DFT results

At the PET-MAD-S 1.6 (machine-learned potential) level, hexagonal MoP (remark: without LO-TO splitting) shows a highest zone-center phonon frequency of 368 cm-1. In the lab, it shows a highest zone-centre phonon of 409 cm⁻¹ (single crystal, Raman at room temperature).
According to PET-MAD-S 1.6+D3(BJ) (machine-learned potential), MgPb2I6 (C2/m) (+3% uniaxial strain along [010]) (remark: without LO-TO splitting) has a highest zone-center phonon frequency of 212 cm-1.
According to r2SCAN meta-GGA, Ag2Ga2S3Se (C2) (remark: doubtful: two programs disagree under PBEsol; without LO-TO splitting) has a highest zone-center phonon frequency of 353 cm-1.
At the vdW-DF level, Sr2AgMg (Amm2) (remark: without LO-TO splitting) shows a highest zone-center phonon frequency of 195 cm-1.